Simulation summary

formula, symmetry, case, measured, functional, result
Ga-Mg-Bi compound Ga2Mg5Bi, I4/mmm, -, -, DFT-r2SCAN, unit-cell edge length a 6.303 angstrom; c lattice constant 8.649 angstrom; mass density 4.543 g/cc; avg. NN distance rNN 3.105 angstrom; minimum first-shell distance around Mg 3.105 angstrom; distance from Mg to its farthest first-shell neighbor 3.151 angstrom
Ni3Sn2Sb (nickel tin antimonide), Cmcm, -, -, DFT-r2SCAN, unit-cell edge length a 11.87 angstrom; b 6.819 angstrom; c lattice constant 5.040 angstrom; mass density 8.717 g/cc; avg. NN distance rNN 2.558 angstrom
Co-Al compound Co2Al3, I4/mmm, -, -, DFT-PBEsol, unit-cell edge length a 2.929 angstrom; c lattice constant 14.11 angstrom; mass density 5.454 g/cc; avg. NN distance rNN 2.433 angstrom; minimum first-shell distance around Al 2.412 angstrom; distance from Al to its farthest first-shell neighbor 2.963 angstrom
rock salt zinc selenide, -, at 8 GPa, ZnSe (F-43m) at ambient pressure: density = 5.27 g/cm³ (300 K), DFT-r2SCAN, unit-cell edge length a 5.173 angstrom; mass density 6.927 g/cc; avg. NN distance rNN 2.586 angstrom; minimum first-shell distance around Zn 2.586 angstrom; distance from Zn to its farthest first-shell neighbor 2.586 angstrom; volume change -7.887 %
scheelite-type strontium molybdate, -, at 16 GPa, "SrMoO4 (scheelite, I41/a) at ambient pressure: a = 5.396, c = 12.023 Å (303 K, X-ray powder diffraction), density = 4.662 g/cm³", DFT-HSE06, unit-cell edge length a 5.195 angstrom; c lattice constant 11.20 angstrom; mass density 5.438 g/cc; avg. NN distance rNN 1.865 angstrom; minimum first-shell distance around O 1.750 angstrom; distance from O to its farthest first-shell neighbor 1.750 angstrom
Lu2OS2, P21/c, at 7.5 GPa, -, DFT-r2SCAN, unit-cell edge length a 7.919 angstrom; b 6.646 angstrom; c lattice constant 6.611 angstrom; mass density 8.345 g/cc; avg. NN distance rNN 2.362 angstrom; minimum first-shell distance around Lu 2.163 angstrom
cubic inverse perovskite Ca3GeO, -, -, a = 4.728 Å (diffraction), DFT-HSE06, unit-cell edge length a 4.723 angstrom; mass density 3.292 g/cc; avg. NN distance rNN 2.557 angstrom; minimum first-shell distance around O 2.361 angstrom; distance from O to its farthest first-shell neighbor 2.361 angstrom
Nb-Al-Mo compound Nb3Al2Mo4, P-3m1, -, -, DFT-r2SCAN, unit-cell edge length a 4.534 angstrom; c lattice constant 8.274 angstrom; mass density 8.078 g/cc; avg. NN distance rNN 2.645 angstrom; minimum first-shell distance around Nb 2.659 angstrom; distance from Nb to its farthest first-shell neighbor 3.229 angstrom